cubic perovskite AgNiF3: theory against experiment

Lattice constant a: calculated: HSE06 hybrid DFT 3.98 Å | experiment: 3.936 Å (powder)